Computed values

NF3 (P63mc), (10-11) surface | r²SCAN | E_surf: 0.03 J m-2
IrPSe (#29) | HSE | calculated smallest direct band-gap energy E_g,dir: 2.87 eV
Ni4AlSi3 (#146) | r²SCAN | net magnetic moment μ: 0.00 Bohr magnetons per atom
Sr2HfO4 (#61) | HSE | calculated smallest direct band-gap energy E_g,dir: 5.74 eV
Li3SnGe2 (Cmcm), compare: mixture | RPBE against the same mixture relaxed again | RPBE energy relative to the mixture of competing phases: 61 meV/atom
ordered Ba0.5Ca0.5SnTeO6 (#147) | r²SCAN | E_f: -1.97 eV per atom
Sc6ZrN7 (#166) | r²SCAN | E_f: -2.16 eV per atom
KVWO6 (#33) | r²SCAN | net magnetic moment μ: 0.00 Bohr magnetons per atom
La2AlI3 (P21/c) | r²SCAN (remark: the magnetic order is undecided) | net magnetic moment μ: 0.03 Bohr magnetons per atom
K2SrHgSbAs (Pmc21) | r²SCAN | rigidity modulus: 15 GPa | modulus of elasticity: 36 GPa
pyrochlore lanthanum dititanate(331) | r²SCAN | E_surf: 1.00 J m-2
Po2Te (#164), start: PBEsol | G₀W₀@PBEsol | PBEsol+G0W0 quasiparticle lifetime of electrons 2 eV above the Fermi level: 4.7 fs | inelastic mean free path λ for electrons at 2 eV from one-shot GW with a PBEsol starting point: 4.9 nm | quasihole lifetime at 2 eV from one-shot GW on top of PBEsol: 5.8 fs | hole λ_inel (2 eV, G₀W₀ on PBEsol): 7.4 nm | inelastic mean free path λ for electrons at 5 eV from one-shot GW with a PBEsol starting point: 5.0 nm
NdWN3 (#33) | HSEsol | volume: 12.3 Å^3/atom
Rh2Zn3 (I4/mmm) | phonons alone in r2SCAN, at 300 K | electron mean free path at 300 K: 14.0 nm
KFeS2 (potassium dithioferrate) (#15), (130) surface | r²SCAN | E_surf: 0.22 J m-2
PbTe (lead telluride) (#63) | rev-vdW-DF2 | E_f: -0.34 eV per atom; vs expt.: PbTe (Fm-3m): formation enthalpy = -70.6 kJ/mol (at 298 K)